Simulation summary

## Lu3CuS3Te2 [P-62m]
B3LYP results
calculated min. direct gap: 2.688 eV

## ordered Ga0.5Al0.5 [P-3m1], biaxial ε_∥ = +3.6%, (0001) plane
DFT-PBE results
cell length a: 3.025 Å
cell length c: 13.73 Å
calculated density: 4.428 g/cm³
average distance from each atom to its closest neighbor: 2.858 Å
minimum first-shell distance around Al: 2.822 Å
longest Al bond length in the first coordination shell: 3.025 Å

## ScAlO3 [R3m], +2% uniaxial strain along [11-20]
rev-vdW-DF2 results
remark: doubtful
effective mass of electrons: 1.68 m0

## Pt2Cu3 [R-3m], -1% biaxial strain in the (11-20) plane
DFT-PBEsol results
density of states within about 0.2 eV of the Fermi energy: 0.479 states/eV per atom

## ordered Ga0.5Al0.5BN2 [Amm2], +2% axial strain in the [100] direction
DFT (LDA) results
directional harmonic mean hole mass ⟨1/m_h*⟩⁻¹: 0.656 m0

## diamond-cubic Ge
PET-OMAD-S (machine-learned potential) results
K_0: 64 GPa
lab value: bulk modulus 75 GPa (diamond, 300 K)

## rutile GeO2, +2.4% (001) biaxial strain, out-of-plane dimension fixed
DFT-PBE results
remark: without LO-TO splitting
ω_max(Γ): 735 cm-1
lab value: unstrained GeO2 (rutile-type, P42/mnm): highest zone-centre phonon 873 cm⁻¹ (300 K, micro-Raman spectroscopy)

## monoclinic AlNbO4
HSEsol results
calculated min. direct gap: 5.279 eV

## Ru5Ni [P-6m2], on the lattice of Ru5Rh
DFT-PBEsol results
average distance from each atom to its closest neighbor: 2.625 Å
average distance from the Ni site to its 12 nearest neighbors: 2.651 Å

## FeMnPt2 [P4/mmm]
DFT-r2SCAN results
remark: not the ground state
total magnetic moment per atom: 2.04 μB/atom

## sellaite (F2Mg), biaxial ε_∥ = +0.5%, (001) plane
HSE06@PBE results
calculated electronic band gap: 9.30 eV
lab value: unstrained F2Mg (P42/mnm): band gap 12.4 eV (reflectance)

## Ru2CoNiAl4 [R-3m], +3.6% uniaxial strain along [0001]
DFT-PBE results
mean ε_trans: -0.807 %

## ordered Sr0.5Ca0.5NbO3 [P4/mmm]
MACE-MPA-0 (machine-learned potential) results
average volume per atom: 13.4 Å3/atom

## wurtzite MgTe [P63mc]
PBE0@PBE results
calculated min. direct gap: 3.967 eV
lab value: band gap 3.49 eV (β, wurtzite, direct)

## B2 CuTi
EAM (force field) results
K_0: 115 GPa

## WMoSe4 [P-6m2], +2.25% biaxial strain in the (0001) plane, other dimensions held
PBE+D3(BJ) results
average distance from each atom to its closest neighbor: 2.546 Å
minimum first-shell distance around W: 2.549 Å
longest W bond length in the first coordination shell: 2.549 Å

## AsMnPt [P42/mmc], in the MnPtSb lattice
DFT-r2SCAN results
calculated electronic band gap: 0.00 eV

## ordered WGe0.5Si1.5 [Imma]
PET-OMat-S (machine-learned potential) results
average volume per atom: 14.1 Å3/atom

## ordered Ga0.5Al0.5P0.5Sb0.5 [R3m], biaxial ε_∥ = -1.5%, (0001) plane
DFT-PBEsol results
remark: doubtful
density of states within about 0.2 eV of the Fermi energy: 0.036 states/eV per atom

## Ca2O5Zn3 [Immm], under an applied pressure of 8 GPa
rigid-ion Morse (force field) results
average volume per atom: 10.9 Å3/atom

## ordered HfS1.5Se0.5, two-dimensional crystal
HSE06@PBE results
ionization potential: 6.53 eV

## Sc2V [P-6m2]
DFT-PBE results
total magnetic moment per atom: 0.25 μB/atom

## 2H-S2W [P63/mmc]
GFN1-xTB (tight binding) results
average volume per atom: 17.1 Å3/atom
lab value: volume 17.68 Å³/atom (diffraction)

## Cl6PRbTi2 [P4/mmm]
PET-OMat-S (machine-learned potential) results
K_0: 36 GPa

## β-O2Pb
DFT-PBE results
cell length a: 5.084 Å
cell length c: 3.444 Å
calculated density: 8.927 g/cm³
average distance from each atom to its closest neighbor: 2.207 Å
lab value: a = 4.946, c = 3.379 Å (rutile), density 9.37 g/cm³ (298 K)

## ordered K0.5Li0.5Ta0.75Nb0.25O3 [R3]
DFT-PBEsol results
E_f: -2.69 eV atom⁻¹

## ordered Zr0.25Ti0.75Si2 [C222], -1% axial strain in the [100] direction
DFT-PBEsol results
average volume per atom: 14.3 Å3/atom

## Al2CoPt [P4/mmm]
DFT-PBEsol results
remark: doubtful: it includes the strain energy of another functional's geometry
E_f: -0.77 eV atom⁻¹

## KLaSe6Zr2 [P4/mmm], under an applied pressure of 4.5 GPa
PET-OMat-S (machine-learned potential) results
average volume per atom: 26.9 Å3/atom

## BiGa2SbTe6, two-dimensional crystal, biaxial strain ε_∥ = +1.5%
DFT (LDA) results
remark: doubtful
electron affinity χ: 4.69 eV

## Ce2BiO2 [I4/mmm]
SCAN results
total magnetic moment per atom: 0.29 μB/atom

## HfNiSi2Zr [I-4m2]
DFT-PBEsol results
E_f: -0.45 eV atom⁻¹